Mg2SnSe2Te in P3m1, under 1.5 GPa pressure by vdW-DF2 → computed E_gap 0.53 eV
TiTa2NbC4 in R3m, +2% (0001) biaxial strain by rev-vdW-DF2 → computed E_gap 0.00 eV
InGaTe2, sheet by PBE0@PBE → computed E_gap 2.59 eV
Al2Sc3N5 in Immm by PBE → computed E_gap 0.57 eV
tetragonal lithium indium oxide by r2SCAN+rVV10 → computed E_gap 2.55 eV; vs experiment: optical gap 4.0 eV (from a Tauc plot, at an unstated temperature, by diffuse reflectance, on a powder)
LaYO3 in C2/m, -1% biaxial strain in the (001) plane by PW91 → computed E_gap 3.89 eV
In2NBr in R3m, under 1 GPa pressure by PBEsol → computed E_gap 0.61 eV
MoSeTe in C2/m by GW (G₀W₀@PBE) → computed E_gap 0.82 eV
Ga7AlN8 in Cm, uniaxial [010] strain of -0.5% by HSE06@PBE → computed E_gap 3.21 eV
PbGe2C in R3m, -1.6% (11-20) biaxial strain by LDA → computed E_gap 0.00 eV
Ge2S3Se in Imm2, on the lattice of Sn2S3Se by PBEsol → computed E_gap 0.00 eV
strontium titanate (SrTiO3) in R3m by PW91 → computed E_gap 1.88 eV; vs experiment: SrTiO3 (Pm-3m): band gap 3.2 eV (bulk)